compound  symmetry  system  theory  remark  result  experimental value
RbBa2TaO5  Immm  -  r2SCAN meta-GGA  -  unit cell dimension a 4.060 Å; b-axis lattice constant 6.530 Å; c-axis lattice parameter 12.08 Å; calculated density 6.442 g/cm^3; average nearest-neighbor distance 2.276 Å; minimum distance from Ba to its nearest neighbors 2.648 Å  -
SrZn2PtGe  I4mm  -  PET-OMat-S (machine-learned potential)  -  c44 27.88 GPa; isotropic Poisson ratio (VRH) 0.338; polycrystalline longitudinal sound velocity 3.622 km s⁻¹; transverse elastic wave velocity in the polycrystal 1.793 km s⁻¹; elastic Debye temperature θD 218.6 K  -
HfCu2Se3  C2/m  -  DFT (PBEsol)  -  electron effective mass m* 0.88 m₀  -
germanium carbide  Ama2  -  rSCAN  doubtful: it includes the strain energy of another functional's geometry  ΔEf 0.9 eV/atom  -
Cu7Pd  Fm-3m  -  GFN1-xTB (tight binding)  -  bulk elastic modulus 83 GPa  -
Pd2B  Pnnm  -3.6% biaxial strain in the (100) plane  HSE06 hybrid DFT  -  atomic volume 12 Å3/atom  unstrained Pd2B (Pnnm): volume = 12.47 Å³/atom (diffraction)
Pd2Nb  Immm  -  DFT (PBEsol)  -  DOS within ~0.2 eV of EF 0.616 states/eV per atom; Fermi velocity averaged over the Fermi surface 5.554 10⁵ m/s  -
chalcopyrite cadmium germanium phosphide  -  -1% uniaxial strain along [001]  MGGAC  -  calculated Eg (direct) 1.903 eV  unstrained CdGeP2 (chalcopyrite, I-42d): band gap = 1.8 eV (298 K)
GaY3N  Pm-3m  -0.8% uniaxial strain along [001]  MACE-MPA-0 (machine-learned potential)  -  E(ε) − E(0) 0.646 meV/atom; uniaxial normal stress (compression negative) -1.220 GPa  -
NiCo2Ti  P4/mmm  -  MACE-MPA-0 (machine-learned potential)  -  softest optical mode frequency at q = 0 (negative if unstable) 173.9 1/cm  -
rutile SnO2  P42/mnm  -  HSEsol  -  calculated energy gap 2.7 eV  band gap = 3.7 eV (rutile, 0 K)
Hg2OTe  I-42d  -  HSE06 hybrid DFT  -  softest optical mode frequency at q = 0 (negative if unstable) 21.10 1/cm  -
Sn3Si2  R-3m  -  PET-OMat-S (machine-learned potential)  without LO-TO splitting  top zone-centre optical mode 431 1/cm  -
MoSnS3Te  P3m1  -  r2SCAN+D3(BJ)  -  calculated energy gap 0.0 eV  -
ZnWTa2  P4/mmm  -  DFT (PBEsol)  -  atomic volume 16 Å3/atom  -
GeClBr  C2/m  -  RS-DDH  -  calculated energy gap 3.9 eV  -
Cu2W  I4/mmm  on the lattice of TaCu2  BEEF-vdW  -  softest optical mode frequency at q = 0 (negative if unstable) 126.3 1/cm  -
VHf2S3Te3  P3m1  -  rVV10+SOC  -  DOS within ~0.2 eV of EF 0.479 states/eV per atom; largest local magnetic moment (spin contribution) 1.440 Bohr magnetons; largest orbital moment magnitude on any atom 0.028 Bohr magnetons  -
lithium nitride  Pm-3m  +2% uniaxial strain along [001], other dimensions held  BEEF-vdW  -  E(ε) − E(0) 1.705 meV/atom; uniaxial normal stress (compression negative) 2.161 GPa  -
lanthanum vanadate  I41/a  -  DFT (PBEsol)  without LO-TO splitting  top zone-centre optical mode 835 1/cm  LaVO4 (monazite, P21/c): highest zone-centre phonon = 881 cm⁻¹ (infrared)
Sr2CaCu  P4mm  -  HSE06 hybrid DFT  -  calculated energy gap 0.0 eV  -
delafossite CuGaO2  R-3m  -  BEEF-vdW  -  calculated energy gap 0.8 eV  band gap = 2.55 eV (powder, optical absorption)
Ca2Al3InO8  Pm  -  HSE06 hybrid DFT  -  bulk elastic modulus 151 GPa  -
AsNS2F6  C2/m  at 1.5 GPa  r2SCAN+D3(BJ)  -  atomic volume 14 Å3/atom  -
GaRuSr2  R3m  -  r2SCAN meta-GGA  without LO-TO splitting  top zone-centre optical mode 246 1/cm  -
layered hexagonal MoMgN2  -  +3% biaxial strain in the (10-10) plane  r2SCAN meta-GGA  -  softest optical mode frequency at q = 0 (negative if unstable) 105.4 1/cm; average high-frequency dielectric constant 11.31; direction-averaged n(0) 3.363  -
Cd3Mg2Ca  P4/mmm  -  HSE06 hybrid DFT  without LO-TO splitting  top zone-centre optical mode 194 1/cm  -
ZnBa2O3  Pnma  -  r2SCAN50  -  calculated Eg (direct) 7.350 eV  -
Sr4Br3Cl5  Pm  +5.4% shear strain between [100] and [010]  DSH  -  calculated Eg (direct) 8.043 eV  -
PdTaGe  P-62m  -  r2SCAN meta-GGA  -  ΔEf -0.3 eV/atom  -
TiNbTa4C3  P3m1  -  MACE-MPA-0 (machine-learned potential)  -  ΔEf -0.6 eV/atom  -
HgMgS2  C2/m  -  r2SCAN meta-GGA  -  total (electronic + ionic) dielectric constant 8  -